First-principles data

## TiWSi$_4$ [Amm2, No. 38]
PBE results
formation energy per atom: -0.22 eV per atom

## La$_2$FeAlO$_6$ [P4/mmm, No. 123]
PBE results
formation energy per atom: -2.80 eV per atom

## CdSnCu$_2$S$_4$ [C2, No. 5]
PBE+D3(BJ) results
avg. NN distance at the S site (4 neighbors): 2.567 Å

## AgAl [P$\bar{6}$m2, No. 187], +1.6% biaxial strain in the (0001) plane, other dimensions held
revPBE+D3(BJ)+SOC results
calculated band-gap energy: 0.00 eV

## γ-TiCu [P4/nmm, No. 129], -0.75% uniaxial strain along [110]
PBEsol results
volume: 13.8 Å3/atom
experiment: unstrained TiCu (P4/nmm): volume 14.22 Å³/atom (diffraction)

## Rb$_2$Hf$_2$O$_5$ [P4/mmm, No. 123]
PBE results
volume: 16.8 Å3/atom

## ordered TaGe$_{0.5}$Sn$_{0.5}$ [P$\bar{6}$m2, No. 187]
PET-MAD-S 1.6 (machine-learned potential) results
lowest optical-branch frequency at the BZ center (negative for an imaginary mode): -60.86 cm⁻¹

## MoN [P63/mmc]
optB88-vdW results
remark: doubtful: it includes the strain energy of another functional's geometry
ΔE relative to P63mc: 14.16 meV atom⁻¹

## TiMo2C3 [P-6m2], +4.5% biaxial strain in the (0001) plane
PBEsol results
calculated band-gap energy: 0.00 eV

## TaWC$_2$ [P4/mmm, No. 123], +1.2% biaxial strain in the (001) plane
PBE results
density of states N(E) averaged over approximately E$_F$ ± 0.2 eV: 0.398 states/eV per atom
Fermi-surface average of v$_F$: 8.477 10⁵ m/s
average in-plane stress (σ$_{xx}$ + σ$_{yy}$)/2 (tensile > 0): 9.711 GPa

## CuAl [P4/mmm, No. 123]
PBE results
lowest optical-branch frequency at the BZ center (negative for an imaginary mode): 223.9 cm⁻¹

## CoCu [Pm-3m]
r2SCAN results
remark: doubtful: it includes the strain energy of another functional's geometry
ΔE relative to P$\bar{6}$m2: 198.6 meV atom⁻¹